wurtzite AlN (space group P63mc), [1-100] axis strained uniaxially by +1% | PET-OMAD-S (machine-learned potential) | volume: 10.5 Å³ per atom [measured: unstrained AlN (P63mc): volume = 10.43 Å³/atom (diffraction)]
trigonal GaAlAsSb (space group P3m1), biaxial ε_∥ = -0.5%, (0001) plane | rSCAN | volume: 25.9 Å³ per atom
orthorhombic BAl3PSbAs2 (space group Amm2) | PBE | volume: 21.8 Å³ per atom
Fe2CoPt (space group Pmm2), -0.8% biaxial strain in the (001) plane | MACE-MPA-0 (machine-learned potential) (remark: doubtful: it relaxed to a cell whose proportions differ from the given one's by over 8%) | volume: 12.9 Å³ per atom
tetragonal SrAl2HfO6 (space group I-42m) | MACE-MPA-0 (machine-learned potential) | volume: 10.4 Å³ per atom
Ca2Hg3Ge (space group R-3m) | PBEsol | volume: 23.7 Å³ per atom
orthorhombic NiZnSn8 (space group C222) | PET-OMat-S (machine-learned potential) | volume: 24.7 Å³ per atom
SiGe15 (space group P3m1), -1% biaxial strain in the (0001) plane | SevenNet-l3i5 (machine-learned potential) | volume: 23.3 Å³ per atom
monoclinic SrAl6ZrO12 (space group C2), biaxial ε_∥ = -2%, (100) plane | rigid-ion Morse (force field) | volume: 11.0 Å³ per atom
monoclinic Rb2Cr2O7 (space group C2/c), [010] axis strained uniaxially by +3% | PET-OMat-S (machine-learned potential) | volume: 20.1 Å³ per atom [measured: unstrained Rb2Cr2O7 (C2/c): volume = 17.69 Å³/atom (diffraction)]
AgCd (space group Pm-3m) | PBE | volume: 19.3 Å³ per atom [measured: volume = 18.46 Å³/atom (diffraction)]
ScTaIn2 (space group Cmmm) | PET-OMat-S (machine-learned potential) | volume: 20.8 Å³ per atom
trigonal InBNP (space group P3m1), at p = 12 GPa | PBE | volume: 13.0 Å³ per atom
monoclinic HfZrTi2O8 (space group C2/m) | PBEsol | volume: 11.4 Å³ per atom
CuCrO2 (space group C2/m) | PBEsol | volume: 10.5 Å³ per atom [measured: CuCrO2 (R-3m): volume = 10.91 Å³/atom (diffraction)]
orthorhombic TaNb2WC4 (space group Pmm2), biaxial ε_∥ = +4.5%, (001) plane | PBEsol | volume: 11.7 Å³ per atom
MgZn2O3 (space group P3m1) | MACE-MPA-0 (machine-learned potential) | volume: 12.3 Å³ per atom
tetragonal AgTlS2 (space group I-4m2) | PBEsol | volume: 21.3 Å³ per atom
VNbO4 (space group Cmmm), +1.6% biaxial strain in the (001) plane | PBEsol | volume: 11.0 Å³ per atom
Pb2RuNbO6 (space group P4/mmm), at 1.5 GPa | PBEsol | volume: 12.5 Å³ per atom
B2 RuSi | PET-MAD-S 1.6 (machine-learned potential) | volume: 12.4 Å³ per atom
cubic Zr3Cu (space group Pm-3m), [111] axis strained uniaxially by -1% | r2SCAN | volume: 19.9 Å³ per atom
rhombohedral Ti4ZrN5 (space group R-3m), at p = 6 GPa | PET-OMat-S (machine-learned potential) | volume: 9.9 Å³ per atom
hexagonal NaLiSe2 (space group P63/mmc) | PET-OMAD-S (machine-learned potential) | volume: 21.6 Å³ per atom